DFT results

crystal	symmetry	case	theory	result	measured
famatinite Cu3SbS4	I-42m, #121	-	r²SCAN	unit cell dimension a 5.370 angstrom; unit-cell parameter c 10.74 angstrom; crystallographic density D_x 4.724 g/cm³; mean NN distance 2.307 angstrom; shortest S nearest-neighbour distance 2.287 angstrom; longest S–neighbour distance in the first coordination sphere 2.439 angstrom	a = 5.38 Å (X-ray powder photographs), density = 4.69 g/cm³ (famatinite, 299 K, X-ray cell volume)
manganese nitride MnN	I4/mmm, #139	(100) in-plane biaxial strain of +1%	GGA-PBEsol	unit-cell parameter c 4.079 angstrom; crystallographic density D_x 6.642 g/cm³; mean NN distance 2.040 angstrom; shortest N nearest-neighbour distance 2.040 angstrom; longest N–neighbour distance in the first coordination sphere 2.056 angstrom; out-of-plane strain ε_⊥ for the (100) orientation -0.603 %	unstrained MnN (I4/mmm): a = 2.994, c = 4.175 Å (synchrotron powder X-ray diffraction)
Hf4AuCu2Ga intermetallic	R-3m, #166	-	HSE06	computed energy band gap 0.00 eV	-
CO2-III	Cmce	+1.5% biaxial strain in the (010) plane	r2SCAN+D3(BJ)	energy relative to the unstrained structure 0.349 meV per atom; direction-averaged in-plane stress σ_ip (positive for tension) 0.260 GPa	-
Y2Au6Al intermetallic	C2/m, #12	-	HSE06	electronic DOS in a window of about ±0.2 eV centered on the Fermi energy 0.306 states/eV per atom	-
ScAl5B2N8	P3m1, #156	-	GGA-PBEsol	average volume per atom 9.8 Å³ per atom	-
yttrium platinum arsenide YPt5As	P4/mmm, #123	-	WC	electronic DOS in a window of about ±0.2 eV centered on the Fermi energy 0.281 states/eV per atom	-
Ga4AlN2As3	R3m, #160	(0001) in-plane biaxial strain of +2%	GGA-PBEsol	electronic DOS in a window of about ±0.2 eV centered on the Fermi energy 0.072 states/eV per atom; energy relative to the unstrained structure 6.980 meV per atom; direction-averaged in-plane stress σ_ip (positive for tension) 3.390 GPa	-